Formula & Symmetry & System & Functional & Remark & Result & observed \\
\hline
RuPdSi & P4/nmm & on the lattice of CoPdSi & DFT-PBEsol & - & DOS near E$_{F}$ (about ±0.2 eV) 0.918 states/eV per atom & - \\
NbCo$_{4}$Pt & F$\bar{4}$3m, cubic & - & DFT-HSE06 & doubtful & atomic volume 13.2 Å3/atom & - \\
TaSi$_{2}$ & C2/m, monoclinic & -1% axial strain in the [001] direction & OFR2 & - & DOS near E$_{F}$ (about ±0.2 eV) 0.559 states/eV per atom & - \\
PtAu$_{3}$Cu$_{2}$Al$_{10}$ & Amm2, orthorhombic & - & EAM (force field) & doubtful: it relaxed to a cell whose proportions differ from the given one's by over 8% & bulk modulus 102 GPa & - \\
Ge$_{2}$Se$_{3}$ & R$\bar{3}$, rhombohedral & - & vdW-DF2 & - & DOS near E$_{F}$ (about ±0.2 eV) 0.655 states/eV per atom & - \\
Cu3Au-type VPt$_{3}$ & - & +3% (001) biaxial strain & PBEsol+SOC & - & net spin moment 0.32 μB/atom & unstrained VPt3 (Pm-3m): saturation moment per atom 0.025 μB (4.2 K, high-field magnetization to 150 kOe) \\
Y$_{2}$InGa$_{2}$Sb$_{5}$ & I4mm, tetragonal & - & MACE-MPA-0 (machine-learned potential) & - & formation energy from the elements -0.37 eV atom⁻¹ & - \\
TaWSi$_{2}$ & R$\bar{3}$m, rhombohedral & - & DFT-PBEsol & - & formation energy from the elements 0.24 eV atom⁻¹ & - \\